Simulation summary

Formula & Symmetry & Case & Theory & Remark & Result & experiment \\
\hline
tetragonal Co1 Ga3 Ni2 & #123 & - & r²SCAN+rVV10 & - & E$_{form}$ -0.31 eV/atom & - \\
NbTiSi & Fmmm & - & DFT-PBEsol & - & volume 15.6 A^3/atom & - \\
B35 iron germanide & - & -2.4% uniaxial strain along [1-100] & DFT-PBEsol & - & computed band gap 0.00 eV & unstrained FeGe (hexagonal kagome (CoSn type), P6/mmm): band gap 0 eV (metallic, no gap) \\
hexagonal C1 Hf1 Ru1 W1 & #187 & - & DFT (LDA) & - & volume 13.3 A^3/atom & - \\
trigonal C2 Cs1 Pt1 Rb1 & #156 & - & DFT-PBEsol & - & computed band gap 1.19 eV & - \\
monoclinic Br2 F4 Hf1 K2 & #12 & - & DFT-PBEsol & - & bulk modulus B$_{0}$ 16 GPa & - \\
hexagonal Ag1 Ba2 Li1 Sb2 & #187 & - & mBJ & - & effective mass of electrons 0.37 m0 & - \\
tetragonal As1 Be2 P1 Sr1 & #107 & - & DFT-PBEsol & without LO-TO splitting & maximum zone-center phonon frequency (no LO-TO splitting) 550 cm^-1 & - \\